Calculated properties

[rev-vdW-DF2] monoclinic As2Se3 in C2/m, no. 12: energy of formation = -0.13 eV per atom [experiment: As2Se3 (P21/c): formation enthalpy = -85.9 kJ/mol (at 298 K, by fluorine combustion calorimetry)]
[DFT (LDA)] trigonal NaAcFeH6 in P3m1, no. 156, neutral H self-interstitial, supercell size: 27 atoms (remark: doubtful): net spin moment of the cell = 0.001 μB, largest spin moment on one atom = 0.000 μB
[MS-B86bl] hexagonal SrAuAs in P-6m2, no. 187: theoretical band gap = 0.00 eV
[hybrid DFT (HSE06)] tetragonal Fe3CoPt4 in P4/mmm, no. 123: net moment = 1.68 μB per atom
[rev-vdW-DF2] cubic PdAgZn2(110) in Fm-3m, no. 225, film thickness 10.8 Å: work function = 4.80 eV
[rev-vdW-DF2] orthorhombic PbCN2 in Pnma, no. 62, isolated sheet, 2 layers thick: ionization potential = 4.69 eV
[HSE06+D3] rhombohedral InS in R-3m, no. 166, isolated sheet, 2 layers thick: ionization potential = 6.62 eV
[DFT (r2SCAN)] hexagonal La2Ni2GeAs in P-6m2, no. 187, substitutional Al impurity at the Ge site, 1 of 4 replaced: lattice constant a = 4.158 Å, lattice constant c = 8.426 Å, mean distance from the doped site to its 3 nearest neighbours = 2.411 Å, change in volume per atom = 0.539 %
[PBEsol+U] monoclinic CuSnSbSe3(100) in P21/m, no. 11, film thickness 8.1 Å (remark: doubtful: it includes the strain energy of another functional's geometry): surface energy = 0.30 J/m²
[r2SCAN+D3(BJ)] orthorhombic NpI3 in Cmcm, no. 63, isolated sheet, 3 layers thick: ionization potential = 5.50 eV
[hybrid DFT (HSE06)] Y3Rh2Au3, (10-10) film, about 12 Å thick (on the ordered crystal's own axes), with Ru for the outermost Rh: density of states within about 0.2 eV of the Fermi level = 0.361 states/eV per atom
[hybrid DFT (HSE06)] layered perovskite K2NiF4(001), film thickness 13.0 Å (remark: not the ground state): surface energy = 0.19 J/m²
[hybrid DFT (HSE06)] Zr4CSb2As, (11-20) slab, ≈7-Å-thick layer: theoretical band gap = 0.00 eV
[LDA+U] orthorhombic In2MnTeO8 in Cmmm, no. 65, substitutional Tl impurity at the In site, 25% Tl doping: net spin moment of the cell = 5.999 μB, largest spin moment on one atom = 3.047 μB
[PET-OMat-S (machine-learned potential)] ScFe2Pt9 in P4/mmm (remark: not the ground state): shear modulus (Hill average) = 81.70 GPa, Young's modulus (Hill average) = 215.4 GPa, elastic constant C11 = 270.0 GPa, elastic constant C12 = 162.0 GPa, elastic constant C13 = 161.3 GPa, elastic constant C33 = 267.3 GPa
[DFT (r2SCAN)] rutile-type IrO2, substitutional Y impurity at the Ir site, 1 of 8 replaced: density of states within about 0.4 eV of the Fermi level = 0.512 states/eV per atom